Computed values

Calculations on tetragonal In₂CdSe₄ (I4̄2m) with HSE06+D3 yield a calculated bandgap energy of 1.8 eV. Experiment gives In2CdSe4 (α) a band gap of 1.61 eV (83 K, indirect, unpolarized, photoconductivity).

Calculations on Sr2SCl2 (P63mc) with r2SCAN yield a calculated bandgap energy of 4.3 eV.

Calculations on tetragonal GaLiH₄ (I4̄) with HSE06 yield a calculated bandgap energy of 6.0 eV.

With r2SCAN, we obtain for La3Pd3SbP2 (Cmcm) a calculated bandgap energy of 0.0 eV.

Calculations on hexagonal AlGeSe (P6₃mc) with HSE06 yield a calculated bandgap energy of 1.4 eV.

Calculations on TlAu3S2 (R-3m) with HSE06 yield a calculated bandgap energy of 1.1 eV.

Calculations on orthorhombic BiLuF₆ (Cmme) with r2SCAN yield a calculated bandgap energy of 5.6 eV.

Calculations on orthorhombic ScAgSe₂ (Pnma) with r²SCAN+rVV10 yield a calculated bandgap energy of 0.9 eV.

Calculations on orthorhombic Mn₄K₂GeTe₃ (Amm2) with HSE06 yield a calculated bandgap energy of 1.4 eV.

With HSE06, we obtain for LaBiO2Te (I4mm) a calculated bandgap energy of 1.4 eV.

Calculations on LaRh4Ge (P-6m2) with r2SCAN yield a calculated bandgap energy of 0.0 eV.

Calculations on cubic CoMnSc₂ (Fm3̄m) with r2SCAN yield a calculated bandgap energy of 0.0 eV.

With HSE06, we obtain for rhombohedral LuLiTe₂ (R3̄m) a calculated bandgap energy of 1.7 eV.

With r2SCAN, we obtain for La2Cu5Zn12 (R-3m) a calculated bandgap energy of 0.0 eV.

Calculations on monoclinic PdNa₂F₄ (P2₁/c) with HSE06 yield a calculated bandgap energy of 3.4 eV.

Calculations on Lu2TeO6 (P42/mnm) with DD-r²SCANH with spin-orbit coupling yield a calculated bandgap energy of 6.0 eV.

Calculations on WOs3 (P63/mmc) with r2SCAN yield a calculated bandgap energy of 0.0 eV.

With HSE06, we obtain for Na2SiN2 (P42/mcm) a calculated bandgap energy of 2.7 eV.

Calculations on cubic SnMgLi₂ (F4̄3m) with HSE06 yield a calculated bandgap energy of 0.1 eV.

With HSE06, we obtain for B2O3 (Ccc2) a calculated bandgap energy of 7.5 eV. Experiment gives B2O3 (amorphous) an optical gap of 7.2 eV.

With r²SCAN+rVV10, we obtain for monoclinic PbTlNaO₂ (C2/m) a calculated bandgap energy of 1.1 eV.

With HSE06 with spin-orbit coupling, we obtain for K2LiYBi2 (P-4m2) a calculated bandgap energy of 1.4 eV.

With r²SCAN+rVV10, we obtain for monoclinic InLa₂Se₄Br (C2/m) a calculated bandgap energy of 0.8 eV.

Calculations on monoclinic BPH₃F₅ (Cm) with r²SCAN+D4 yield a calculated bandgap energy of 7.4 eV.

With HSE06, we obtain for monoclinic Si₄As₂S₁₁ (C2) a calculated bandgap energy of 3.6 eV.

Calculations on monoclinic LiAlS₂O₈ (C2) with HSE06 yield a calculated bandgap energy of 7.7 eV.

Calculations on orthorhombic TaZn₃O₃F₅ (Pmm2) with HSE06 yield a calculated bandgap energy of 5.2 eV.

With r2SCAN, we obtain for cubic Sn₂Co₂₁B₆ (Fm3̄m) a calculated bandgap energy of 0.0 eV.

Calculations on CaB2O4 (C2) with HSE06 yield a calculated bandgap energy of 8.1 eV.

Calculations on SiClF3 (R3m) with DD-r²SCANH yield a calculated bandgap energy of 11.8 eV.

With an optimally tuned hybrid with spin-orbit coupling, we obtain for cubic ScNaCs₂I₆ (Fm3̄m) a calculated bandgap energy of 4.7 eV. As measured, it has an optical gap of 3.1 eV (powder, diffuse reflectance).

Calculations on Cu4Mg5S7 (P-3m1) with HSE06 yield a calculated bandgap energy of 1.7 eV.